When Mo7Ti [Cmmm] (under biaxial strain of -1% in the (100) plane) is calculated with DFT (PBEsol), the volume per atom is 15.2 Å3/atom.
When AlZnCo2Rh2Ti2 [P-4m2] is calculated with SevenNet-0 (machine-learned potential), the volume per atom is 13.5 Å3/atom.
When NiCo2CuAl4 [R-3m] is calculated with DFT (r2SCAN), the volume per atom is 11.8 Å3/atom.
When Mg5Ag6Cd [Immm] is calculated with HISS, the volume per atom is 18.5 Å3/atom.
When C9H5N [P-1] (external pressure of 0.5 GPa) is calculated with rVV10, the volume per atom is 10.4 Å3/atom. Experimentally, C9H5N (P-1) at ambient pressure has a volume of 11.57 Å³/atom (173 K, diffraction).
We ran DFT (r2SCAN) on AgSnBi [P42/mmc] and found that its volume per atom is 27.4 Å3/atom.
When As2SSe2 [R-3m] (external pressure of 2 GPa) is calculated with CHGNet 0.3.0+D3(BJ) (machine-learned potential), the volume per atom is 20.6 Å3/atom.
We ran MACE-MPA-0 (machine-learned potential) on La2WO6 [Pmn21] (-1.5% biaxial strain in the (001) plane) and found that its volume per atom is 15.2 Å3/atom. In the lab, unstrained La2WO6 (Pmn21) shows a volume of 15.04 Å³/atom (298 K, diffraction).
We ran r2SCAN+D3(BJ) on ordered Al3Te3.5Se0.5 [Pm] (external pressure of 1.5 GPa) and found that its volume per atom is 25.2 Å3/atom.
We ran PET-OMat-S (machine-learned potential) on PbCs2Cl4 [C2/m] and found that its volume per atom is 37.4 Å3/atom.
We ran MACE-MPA-0+D3(BJ) (machine-learned potential) on C3H5N3O8 [Cmc2_1] (external pressure of 2 GPa) (remark: doubtful: it relaxed to a cell whose proportions differ from the given one's by over 8%) and found that its volume per atom is 9.9 Å3/atom. As measured, C3H5N3O8 (Cmc21) at ambient pressure has a volume of 10.48 Å³/atom (293 K, diffraction).
We ran DFT (PBEsol) on Nb2Ta3V2C7 [R3m] and found that its volume per atom is 10.4 Å3/atom.